Calculated properties

compound; symmetry; theory; energy of formation [eV/atom]; expt.
Cs2LiTaO4; Pm-3n; PBE0; -2.20; -
In-Pb-Bi compound InPb2Bi; P-6m2; r2SCAN+rVV10; 0.07; -
AlSi4As; Pmn2_1; r2SCAN; -0.17; -
B2 HfPt; -; r2SCAN; -1.04; HfPt (Cmcm): formation enthalpy -226 kJ/mol (experimental value quoted from Gachon et al.)
Mg-Pd-Pt-Al compound MgPd2PtAl2; Pmc2_1; r2SCAN; -0.91; -
barium tin niobium oxide Ba6SnNb4O18; R-3m; r2SCAN; -3.09; -
thallium indium tin telluride Tl2In10Sn3Te19; C2; r2SCAN+rVV10; -0.38; -
magnesium hafnium nitride MgHf2N3; P-3m1; r2SCAN; -1.74; -
NiGeO3; C2/c; r2SCAN+U; -1.66; -
LiSm3SnSe3S4; P6_3; r2SCAN; -1.76; -
vanadium tungsten oxide V4WO9; P-1; r2SCAN+U; -2.36; -
terbium scandium sulfide Tb2Sc3S7; C2/m; r2SCAN; -2.31; -
Ca-Cd-Bi compound Ca2CdBi2; Pnma; r2SCAN+rVV10; -0.81; -
ordered SrMg0.5Zn0.5C2N4; Pban; r2SCANh; -0.66; -
lithium zinc gallium nitride LiZn4GaN4; C2; HSE06; -0.06; -
BaSn(BO3)2; R-3; HSE06; -2.48; -